Calculated properties

Compound, Space group, Functional, Shear modulus [GPa], Young's modulus [GPa], measured
platinum silicide Pt3Si2, "Cmcm, orthorhombic", r²SCAN, 65, 178, -
SrScIO6, "P312, trigonal", r²SCAN, 43, 113, -
Fe3Si, Pm-3n, r²SCAN, 103, 259, "Fe3Si (Fm-3m): shear modulus = 88 GPa (experimental value quoted from Rausch and Kayser), Young's modulus = 203.07 GPa"
silver rhodium sulfide AgRhS2, "R3m, rhombohedral", r2SCAN+rVV10, 32, 87, -
CdZnGe2As4, "I-4, tetragonal", r²SCAN, 37, 93, -
lanthanum palladium sulfide LaPd3S4, "Pm-3n, cubic", r²SCAN, 36, 98, -
hafnium zirconium carbide HfZr5C5, "C2/m, monoclinic", r²SCAN, 145, 352, -
rhodium palladium indium carbide Rh4Pd2In2C, "P4/mmm, tetragonal", r²SCAN, 71, 189, -
La3SiTe2, Fddd, r2SCAN+rVV10, 33, 84, -
Y2Fe5Ni3B2, P6mm, r²SCAN, 86, 218, -
Ca3Cu8Sn4 intermetallic, "P63mc, hexagonal", r²SCAN, 36, 93, -
calcium magnesium oxide CaMg5O6, "C2/m, monoclinic", r²SCAN, 115, 276, -
thulium nickel silicide Tm3NiSi3, "C2/m, monoclinic", r²SCAN, 74, 181, -
Bi3SeS3, "P21/m, monoclinic", r2SCAN+rVV10, 15, 40, -
enargite-type copper selenophosphate, -, r²SCAN, 31, 82, -
lanthanum palladium germanide La3Pd7Ge4, "Immm, orthorhombic", r²SCAN, 38, 101, -